First-principles data

DFT-r2SCAN gives ZrGa2-type Al₂Ti (axes a < c < b) a unit-cell edge length a of 3.914 Å, a cell length b of 12.075 Å and a c of 3.991 Å. Experimentally, Al2Ti (Cmmm) has a = 3.959, b = 12.094 Å (diffraction, on the paper's own axes).
DFT-HSE06 predicts that C on Si's site next to Pt on Si's site in diamond cubic Si (space group Fd-3m) (charge -1, spin 1/2, about Cs symmetry, nucleus: C with 3 Si at 1.93 Å and 1 Pt at 2.19 Å, part of the defect, 2.19 Å from the atom with the most spin) has a carbon-13 contact hyperfine coupling of -5.88 MHz, a dipolar ¹³C hyperfine coupling constant T (A∥ = a_iso + 2T) of 2.35 MHz, a spin density integrated over the atom's Voronoi cell of 0.023 electrons, a s-orbital spin population in the atom's PAW sphere of -0.001 electrons and a p-projected spin magnetization within the atom's PAW sphere of 0.004 electrons.